Computed values

[Tersoff (force field)] 27R-CSi, ε_[1-100] = +1.2%, uniaxial: cell volume per atom = 10.2 Å³ per atom; vs measured: unstrained CSi (27-layer polytype, R3m): volume 10.34 Å³/atom (diffraction)
[GGA-PBE] Ag2PdPbO4 (space group I-4m2), at 4.5 GPa: cell volume per atom = 13.7 Å³ per atom
[GGA-PBE] ZrSn2TiO8 (space group I-4): cell volume per atom = 11.4 Å³ per atom
[GGA-PBE] PtRu3 (space group R-3m), ε_[1-100] = -4.5%, uniaxial: cell volume per atom = 14.0 Å³ per atom
[CHGNet 0.3.0 (machine-learned potential)] MgZnO2 (space group R-3m), +2% biaxial strain in the (0001) plane: cell volume per atom = 10.1 Å³ per atom
[GGA-PBE] AlIn3N6Sc2 (space group P1): cell volume per atom = 14.5 Å³ per atom
[SevenNet-l3i5 (machine-learned potential)] BiTe (space group Fm-3m): cell volume per atom = 34.5 Å³ per atom; vs measured: volume 33.85 Å³/atom (diffraction)
[PBE+D3(BJ)] Pt2S2SeTe (space group Pm): cell volume per atom = 19.3 Å³ per atom
[PET-MAD-S 1.6 (machine-learned potential)] LiNaO4Ta2 (space group P-3m1): cell volume per atom = 10.2 Å³ per atom
[GGA-PBE] AlAs2In3N2 (space group R3m): cell volume per atom = 20.9 Å³ per atom
[GGA-PBEsol] CrN2Zr (space group P4/mmm): cell volume per atom = 10.5 Å³ per atom
[PET-OMat-S (machine-learned potential)] Ti3Co3GeSi2 (space group P-6), -2.4% uniaxial strain along [1-100]: cell volume per atom = 13.1 Å³ per atom
[PBE+D3(BJ)] Ti2S3Te (space group P3m1), -1% biaxial strain in the (0001) plane: cell volume per atom = 19.7 Å³ per atom
[GGA-PBEsol] Ba2ZrPbO6 (space group P4/mmm): cell volume per atom = 15.1 Å³ per atom
[rev-vdW-DF2] GeBi2Sb2Te7 (space group P-3m1), +0.5% biaxial strain in the (0001) plane: cell volume per atom = 32.5 Å³ per atom
[PET-OMat-S (machine-learned potential)] Ag3Cu3Sn2 (space group Pmm2), -3% (001) biaxial strain: cell volume per atom = 16.9 Å³ per atom
[MACE-MPA-0 (machine-learned potential)] Hg5S3Se2 (space group R3m): cell volume per atom = 28.7 Å³ per atom
[GGA-PBE] As2Ga3P (space group Imm2), ε_[001] = -1.5%, uniaxial: cell volume per atom = 22.6 Å³ per atom
[PET-MAD-S 1.6+D3(BJ) (machine-learned potential)] MgZnSe2 (space group P3m1), P3m1 order with 38% unlike pairs: cell volume per atom = 24.1 Å³ per atom
[r²SCAN] Nb3Sn (space group Pm-3m), -1.5% biaxial strain in the (111) plane: cell volume per atom = 18.4 Å³ per atom; vs measured: unstrained Nb3Sn (Pm-3n): volume 18.64 Å³/atom (diffraction)
[GGA-PBE] Ho2Ni2P4Sr (space group C2/c): cell volume per atom = 20.0 Å³ per atom
[r²SCAN+D3(BJ)] In5Ga3Se5S3 (space group Pm), +3% biaxial strain in the (001) plane: cell volume per atom = 27.5 Å³ per atom
[GGA-PBE] Mg2O3Zn (space group P-3m1): cell volume per atom = 9.8 Å³ per atom
[r²SCAN] Li3GaAs2Mo2O14 (space group P-1): cell volume per atom = 11.3 Å³ per atom
[GGA-PBEsol] AlInO3 (space group R3c), +1.5% (11-20) biaxial strain: cell volume per atom = 10.5 Å³ per atom
[GGA-PBEsol] Pb4SSe2Te (space group Pmm2), at p = 1.5 GPa: cell volume per atom = 28.2 Å³ per atom
[rigid-ion Morse (force field)] GeO4Si (space group I4_1md), -0.5% (001) biaxial strain: cell volume per atom = 8.8 Å³ per atom
[GGA-PBEsol] Ta2Nb2AsP3 (space group Cm), +1.2% biaxial strain in the (010) plane: cell volume per atom = 16.1 Å³ per atom
[GGA-PBEsol] Ge2PdPt (space group Pmc2_1): cell volume per atom = 16.0 Å³ per atom
[GGA-PBEsol] CdTe2Zn (space group Cm), +3% (001) biaxial strain: cell volume per atom = 31.8 Å³ per atom
[PBE+D3(BJ)] CaO4Sn2Zn (space group P4mm): cell volume per atom = 15.1 Å³ per atom
[PBE+D3] Janus SSeSn (space group P3m1), +1.6% (0001) biaxial strain: cell volume per atom = 24.9 Å³ per atom